First-principles data

Formula & Symmetry & System & Functional & Result & measured \\
\hline
gallium aluminum oxide GaAlO3 & R32 & - & GGA-PBEsol & calculated band gap 4.0 eV & GaAlO3 (alloy, R-3c): band gap = 6.45 eV (film, XPS energy-loss onset) \\
titanium disulphide (TiS2) & - & atomically thin sheet & r²SCAN & electron affinity χ 5.8 eV & - \\